* rhombohedral AsS2 [#166]: optB86b-vdW calculated E_gap 0.0 eV
* orthorhombic NiCoSc6 [#47]: BEEF-vdW calculated E_gap 0.0 eV
* tetragonal SnCa2GeO6 [#87], in the Ca2TiGeO6 lattice: HSE06 calculated E_gap 4.7 eV
* cubic Ne [#229], external pressure of 1.5 GPa: HSE06+D3 calculated E_gap 15.0 eV [experimental value: Ne (Fm-3m) at ambient pressure: band gap 21.48 eV]
* orthorhombic BiCu2YO2Se2 [#35]: GW (G0W0@r²SCAN) calculated E_gap 1.8 eV
* C2H5NO2 [P21], at 4 GPa: HSE06+D3 calculated E_gap 7.0 eV
* γ-CuTi, applied [110]–[001] shear of +2.25%: SOGGA calculated E_gap 0.0 eV
* orthorhombic Pt12Rh3Ir [#44], in the IrRh3Al12 lattice: PBEsol calculated E_gap 0.0 eV